Simulation summary

* monoclinic Bi₂Se₂Te in Pm: DFT (LDA) (remark: doubtful: the gap is so narrow that the bands may be crossed or inverted) theoretical direct gap Eg,dir 0.082 eV [experimental value: Bi2Se2Te (alloy, R-3m): band gap = 0.25 eV (ARPES at 10-80 K)]
* Cr3NbZr2N6 in P3m1: hybrid DFT (HSE06) theoretical bandgap energy 0.0 eV
* rhombohedral Sc₄AuAg₂Al in R-3m: BEEF-vdW density of states within about 0.2 eV of the Fermi energy 0.920 states/eV per atom
* CsMnFeO6 in P-31m: PBEsol+DMFT (remark: not the ground state) maximum long-time d-shell magnetic moment in the paramagnetic phase 2.055 μB, max. d-shell μ_inst 2.588 μB
* tetragonal CdZnTe₂ in P-4m2, uniaxial strain ε = +2% along [110]: hybrid DFT (HSE06) theoretical direct gap Eg,dir 1.688 eV, optical transition energy (median) 5.239 eV, strain energy 1.246 meV per atom, σ_uniaxial (tensile > 0) 0.690 GPa
* tetragonal MgIrAgIn in P4₂/mmc: DFT (r2SCAN) V/N 17 Å³ per atom
* hexagonal UReB₃ in P6₃/mmc, uniaxial strain ε = +2.4% along [11-20]: DFT (r2SCAN) density of states within about 0.2 eV of the Fermi energy 0.702 states/eV per atom, strain energy 10.33 meV per atom, σ_uniaxial (tensile > 0) 11.76 GPa
* orthorhombic TiV₂Ta₃Ge₃ in Amm2: PBEsol+DMFT maximum long-time d-shell magnetic moment in the paramagnetic phase 0.645 μB, max. d-shell μ_inst 1.948 μB, quasi-particle mass in units of the bare band mass 1.391
* Sr2IrPt3Al4 in P-4m2: DFT (PBEsol) V/N 19 Å³ per atom
* orthorhombic BaYAgSe₃ in Cmcm, +2% biaxial strain parallel to (001): DFT (PBEsol) V/N 27 Å³ per atom [experimental value: unstrained BaYAgSe3 (Cmcm): volume = 26.36 Å³/atom (diffraction)]
* tetragonal Ir₁₂Co₂Ru in I4/m: DFT (PBEsol) density of states within about 0.4 eV of the Fermi energy 1.050 states/eV per atom, spin polarisation in the vicinity of the Fermi level -2.34 %, largest local magnetic moment (spin contribution) 1.086 μB
* CuAl2-type Mo₂B, uniaxial strain ε = +1% along [001]: DFT (r2SCAN) average transverse strain -0.300 %